1. Ti3Co2Au3 in P-62m, 2 GPa: r²SCAN lattice parameter along the a axis 6.814 Å, c-axis lattice parameter 2.938 Å, D_calc 11.98 g/cm^3, average nearest-neighbor distance ⟨d_NN⟩ 2.569 Å, shortest bond length from Co to its first coordination sphere 2.515 Å, longest Co bond length in the first coordination shell 2.938 Å
2. sellaite (magnesium difluoride), -2% equibiaxial strain in (001): r²SCAN lattice parameter along the a axis 4.513 Å, c-axis lattice parameter 3.076 Å, D_calc 3.303 g/cm^3, average nearest-neighbor distance ⟨d_NN⟩ 1.937 Å, shortest bond length from Mg to its first coordination sphere 1.937 Å, longest Mg bond length in the first coordination shell 1.985 Å; vs lab value: unstrained MgF2 (rutile, P42/mnm): a = 4.62, c = 3.05 Å; unstrained MgF2 (sellaite, P42/mnm): density 3.18 g/cm³
3. MnC4N6 (Mn(dca)2) in P42/mnm: PBEsol (remark: not the ground state) lattice parameter along the a axis 6.889 Å, c-axis lattice parameter 7.517 Å, D_calc 1.741 g/cm^3, average nearest-neighbor distance ⟨d_NN⟩ 1.284 Å
4. HfSn3O8 in P2, at 3 GPa: r²SCAN lattice parameter along the a axis 4.778 Å, b lattice parameter 5.700 Å, c-axis lattice parameter 5.204 Å, D_calc 7.764 g/cm^3, average nearest-neighbor distance ⟨d_NN⟩ 2.025 Å, shortest bond length from Sn to its first coordination sphere 2.015 Å
5. URuGa5 in P4/mmm: PBEsol lattice parameter along the a axis 4.289 Å, c-axis lattice parameter 6.673 Å, D_calc 9.304 g/cm^3, average nearest-neighbor distance ⟨d_NN⟩ 2.641 Å, shortest bond length from U to its first coordination sphere 2.937 Å, longest U bond length in the first coordination shell 3.336 Å; vs lab value: c = 6.8 Å (HoGa5Co type)
6. 6H-Ba4Ta2O9 in P63/m, 8 GPa: r²SCAN lattice parameter along the a axis 5.985 Å, c-axis lattice parameter 15.84 Å, D_calc 7.133 g/cm^3, average nearest-neighbor distance ⟨d_NN⟩ 2.121 Å, shortest bond length from O to its first coordination sphere 1.879 Å, longest O bond length in the first coordination shell 2.127 Å; vs lab value: Ba4Ta2O9 (P63/m) at ambient pressure: a = 6.189, c = 16.128 Å (diffraction)
7. beta-germanium(II) telluride, 8 GPa: r²SCAN lattice parameter along the a axis 5.739 Å, D_calc 7.036 g/cm^3, average nearest-neighbor distance ⟨d_NN⟩ 2.869 Å, shortest bond length from Ge to its first coordination sphere 2.869 Å, longest Ge bond length in the first coordination shell 2.869 Å, volume strain ε_V -11.47 %; vs lab value: GeTe (halite, Fm-3m) at ambient pressure: density 6.14 g/cm³; GeTe (β, rock-salt, Fm-3m) at ambient pressure: a = 6.01 Å (high-temperature phase, stable above 630-700 K)
8. zircon scandium orthovanadate, [001] axis strained uniaxially by -2.4%: HSE06 lattice parameter along the a axis 6.839 Å, c-axis lattice parameter 5.962 Å, D_calc 3.808 g/cm^3, average nearest-neighbor distance ⟨d_NN⟩ 1.766 Å, shortest bond length from Sc to its first coordination sphere 2.154 Å, longest Sc bond length in the first coordination shell 2.316 Å; vs lab value: unstrained ScVO4 (I41/amd): a = 6.779, c = 6.132 Å (powder X-ray diffraction), density 3600 kg/m³
9. Ba5Sb2OSe in P4/mmm: HSE06 lattice parameter along the a axis 5.168 Å, c-axis lattice parameter 12.50 Å, D_calc 5.100 g/cm^3, average nearest-neighbor distance ⟨d_NN⟩ 3.121 Å
10. SiMnSe4 in C2/m, +0.5% equibiaxial strain in (100): rVV10 lattice parameter along the a axis 13.13 Å, b lattice parameter 3.570 Å, c-axis lattice parameter 6.288 Å, D_calc 5.107 g/cm^3, average nearest-neighbor distance ⟨d_NN⟩ 2.502 Å, shortest bond length from Se to its first coordination sphere 2.500 Å
11. ZrTa4Mo in Amm2: r²SCAN lattice parameter along the a axis 4.745 Å, b lattice parameter 3.290 Å, c-axis lattice parameter 14.06 Å, D_calc 13.79 g/cm^3, average nearest-neighbor distance ⟨d_NN⟩ 2.785 Å, shortest bond length from Ta to its first coordination sphere 2.758 Å
12. Co9B2Ge4 in I-42m, [001] axis strained uniaxially by +3%: r²SCAN lattice parameter along the a axis 8.599 Å, c-axis lattice parameter 4.394 Å, D_calc 8.611 g/cm^3, average nearest-neighbor distance ⟨d_NN⟩ 2.171 Å, shortest bond length from B to its first coordination sphere 2.114 Å, longest B bond length in the first coordination shell 2.197 Å
13. CoSc2O in R-3m, [0001] axis strained uniaxially by -1%: r²SCAN lattice parameter along the a axis 3.115 Å, c-axis lattice parameter 19.26 Å, D_calc 5.074 g/cm^3, average nearest-neighbor distance ⟨d_NN⟩ 2.340 Å, shortest bond length from Sc to its first coordination sphere 2.262 Å, longest Sc bond length in the first coordination shell 2.262 Å
14. Ga2S2Te in R-3m, -3% equibiaxial strain in (0001): r²SCAN+D3(BJ) lattice parameter along the a axis 3.534 Å, c-axis lattice parameter 28.56 Å, D_calc 5.341 g/cm^3, average nearest-neighbor distance ⟨d_NN⟩ 2.451 Å, shortest bond length from Ga to its first coordination sphere 2.330 Å, longest Ga bond length in the first coordination shell 2.330 Å
15. Ag7Cu in P4/mmm: r²SCAN lattice parameter along the a axis 2.913 Å, c-axis lattice parameter 15.62 Å, D_calc 10.25 g/cm^3, average nearest-neighbor distance ⟨d_NN⟩ 2.812 Å, smallest separation between any silver atom and another atom 2.675 Å
16. LuPdAl in Pnma: r²SCAN lattice parameter along the a axis 6.748 Å, b lattice parameter 4.369 Å, c-axis lattice parameter 7.670 Å, D_calc 9.058 g/cm^3, average nearest-neighbor distance ⟨d_NN⟩ 2.653 Å, shortest bond length from Pd to its first coordination sphere 2.575 Å